Calculated properties

| Crystal | Space group | System | Method | Remark | Result | experimental value |
|---|---|---|---|---|---|---|
| 10H-zinc sulfide | - | uniaxial [1-100] strain of -2% | GGA-PBEsol | - | computed electronic band gap 2.04 eV | unstrained ZnS (phase not stated): band gap = 3.6 eV (bulk) |
| TiRhAl | P3m1 | - | MACE-MPA-0 (machine-learned potential) | - | V/N 15.1 A^3/atom | - |
| zinc-blende AlP | F-43m | - | GW (G₀W₀@PBE) | - | computed electronic band gap 2.38 eV | band gap = 2.5 eV (300 K) |
| monoclinic Sc2InN3 | C2/m, monoclinic | C2/m configuration, 39% heteroatomic pairs | GGA-PBEsol | - | density 5.851 g cm⁻³; ⟨dNN⟩ 2.223 Å; unit-cell edge length a 10.62 Å; cell parameter along the b axis 3.211 Å; lattice parameter c 9.113 Å; β angle of the conventional unit cell 115.7 deg | - |
| ZnGeO2 | Cmc21 | - | GGA-PBEsol | - | density 6.084 g cm⁻³; ⟨dNN⟩ 1.897 Å; cell parameter along the b axis 4.717 Å; lattice parameter c 9.259 Å; average Zn-site bond length (5 nearest neighbors) 2.188 Å | - |
| rhombohedral ordered In0.5Ga0.5Sb0.75P0.25 | R3m, rhombohedral | uniaxial [11-20] strain of +3% | GGA-PBE | - | unit-cell edge length a 4.444 Å; lattice parameter c 42.84 Å; density 5.100 g cm⁻³; ⟨dNN⟩ 2.630 Å; distance from indium to the closest atom in its first coordination shell 2.662 Å; maximum distance from In to its first-shell neighbors 2.887 Å | - |
| orthorhombic CaPbZr2O6 | Pmm2, orthorhombic | - | GGA-PBE | doubtful | electron effective mass m* 0.91 m0 | - |
| trigonal Nb3CN2 | P-3m1, trigonal | (0001) biaxial strain, ε = -1.2% | GGA-PBEsol | - | unit-cell edge length a 3.070 Å; lattice parameter c 7.760 Å; density 8.355 g cm⁻³; ⟨dNN⟩ 2.182 Å; distance from carbon to the closest atom in its first coordination shell 2.171 Å; maximum distance from C to its first-shell neighbors 2.171 Å | - |
| BaB6 | Pm-3m | - | GGA-PBEsol | - | V/N 11.0 A^3/atom | volume = 11.11 Å³/atom (diffraction) |
| trigonal CaZn2Sb2 | P-3m1, trigonal | - | PET-MAD-S 1.6 (machine-learned potential) | without LO-TO splitting | maximum zone-center phonon frequency (no LO-TO splitting) 182 cm⁻¹ | - |
| tetragonal Sr2TaSnO6 | P4/mmm, tetragonal | at a pressure of 1.5 GPa | GGA-PBE | doubtful | average DOS within approximately ±0.2 eV of the Fermi level 0.131 states/eV per atom | - |
| tetragonal Ga3P2Sb | I-4m2, tetragonal | - | HSE06@PBE | - | computed electronic band gap 1.23 eV | Ga3P2Sb (alloy, F-43m): band gap = 1.7 eV (film, spectroscopic ellipsometry) |